First-principles data

compound, symmetry, system, theory, theoretical band gap [eV], experiment
Ti4GeC2S, P-6m2, on the lattice of Hf4GeC2S, HSE, 0.00, -
HfNi₂Ga, "Fm3̄m, cubic", with the lattice vectors of TiNi₂Ga, HSEsol, 0.00, -
InAl₂NP₂, "Imm2, orthorhombic", pressurized to 4 GPa, HSE, 1.92, -
α-oxygen (O), -, pressurized to 3 GPa, r²SCAN, 1.78, -
ordered Hf₀.₅Ti₀.₅GeO₄, "Cmm2, orthorhombic", with the lattice vectors of HfSnGe₂O₈, HSE, 3.40, -
TaRu₂Pt, "C2/m, monoclinic", -, r²SCAN, 0.00, -
SnSiP2, Cm, -, HISS, 0.77, -
Sr2SnPbSi, Pm, "+2.4% biaxial strain in the (010) plane, other dimensions held", HSE, 0.00, -
HgSbP, Cm, -, HSE12s, 0.00, -
N (elemental nitrogen), "C2/c, monoclinic", pressurized to 2 GPa, rVV10, 6.70, "N2 (Pa-3): optical gap 8.5 eV (film, 6 K, VUV absorption)"
SnBeSeTe, "P6₃mc, hexagonal", -, HSE, 0.74, -
YRu₂GeSi, "I4mm, tetragonal", +2% (001) biaxial strain, r2SCAN+SOC, 0.00, -
HfTaGaC, P-3m1, -, r²SCAN, 0.00, -
ordered In₀.₅Ga₀.₅S₀.₅Se₀.₅, "Pm, monoclinic", -, SCAN+rVV10, 1.15, -
LiZrPdAl, F-43m, -, sX-LDA, 0.49, -
ordered Hf₀.₅Zr₀.₅SiAs, "P4mm, tetragonal", with the lattice vectors of HfZrGe₂As₂, HSE12s, 0.00, -
tungstenite (tungsten disulphide), "P6₃/mmc, hexagonal", "+3% strain along the [112̄0] axis, no transverse cell relaxation", LC-ωPBE, 4.99, "unstrained WS2 (P63/mmc): band gap 1.35 eV (indirect, bulk)"
PbZnSn₂Se₄, "Pmmm, orthorhombic", -, HISS, 0.00, -
ScSe, P63mc, -, HSE, 0.00, -
Y₂Hf₂O₇ (yttrium hafnate), "C2/m, monoclinic", -, HSE, 5.93, -
MgCrO4, P21/c, -, GAM, 2.58, -
rocksalt lead sulphide, -, +2% (111) biaxial strain, r2SCAN0, 1.43, unstrained PbS (Fm-3m): band gap 0.4 eV (298 K)
ZnIr₂Sn₂, "C2/m, monoclinic", -, HSE, 0.00, -
LaEuPo₂, "P4/mmm, tetragonal", sheared by +1.5% between the [001] and [100] axes, HSEsol, 0.00, -